AlIn₂ScO₆ (R3) was studied in vdW-DF2, where its CBM effective mass equals 0.35 m_0. Within r²SCAN, yttrium niobate (YNbO₄) (Cmmm) is found to have a ΔHf of -3.35 eV/atom. SnAgAuPd (R-3m) was studied in PBEsol, where its DOS near EF (about ±0.2 eV) equals 0.328 states/eV per atom. Li₂RbSb (Fm-3m) was studied in SCAN, where its theoretical E_gap equals 1.51 eV. Within SevenNet-l3i5+D3(BJ) (machine-learned potential), Ta₂NaKO₆ (P4/mmm) is found to have a C44 of 73.50 GPa, a Poisson's ratio (Hill) of 0.266, a longitudinal wave velocity of the polycrystalline aggregate of 7.043 km/s, a transverse wave speed cT in a polycrystalline solid of 3.980 km/s and a θD from elastic constants of 565.2 K. anhydrite (calcium sulphate) was studied in LDA, where its CBM effective mass equals 0.53 m_0. Within rSCAN, a 2D slab of SnNbS₂Se₂ (cell parameters taken from VSnS₂Se₂) is found to have a DOS near EF (about ±0.2 eV) of 0.365 states/eV per atom. GeSi₄C₅ (I-4m2) (+2.4% (001) biaxial strain, out-of-plane dimension fixed) was studied in PBE, where its strain energy per atom equals 17.77 meV atom⁻¹ and its direction-averaged in-plane stress σip (positive for tension) equals 10.69 GPa. SZO (SrZrO₃) (Pnma) (-1% axial strain in the [010] direction) was studied in PBE0@PBE, where its theoretical E_gap equals 6.41 eV. Within PBE+D3(BJ), rhombohedral tungsten disulphide is found to have a direction-averaged hole mass mh (harmonic mean) of 0.623 m_0. Experimentally, WS2 (single-layer 2H, P63/mmc) has a hole mass of 0.45 m_e (monolayer, doped, 85 K, ARPES). Within PBEsol, K2AgVS4 (Fddd) (on the lattice of K2AgVSe4) is found to have a mean nearest-neighbor separation of 2.509 Å and a S-site bond length averaged over the 2 nearest neighbours of 2.343 Å. Within MACE-MPA-0 (machine-learned potential), YRe2SiC (Cmcm) is found to have a volume per atom of 15.7 A^3/atom. Within r2SCAN+rVV10, CdPbSe2 (P4mm) (at 4 GPa) is found to have a DOS near EF (about ±0.2 eV) of 0.142 states/eV per atom. Co2Ge (Pnma) was studied in PBE, where its net spin moment equals 0.40 μB per atom. AlGaPSb (R3m) (-1.5% (10-10) biaxial strain) was studied in PET-OMat-S (machine-learned potential), where its volume per atom equals 24.6 A^3/atom. B2 LuAu (Pm-3m) (-1% biaxial strain in the (111) plane) was studied in PBE, where its volume per atom equals 21.9 A^3/atom. Experiment gives unstrained LuAu (Pm-3m) a volume of 21.35 Å³/atom (diffraction).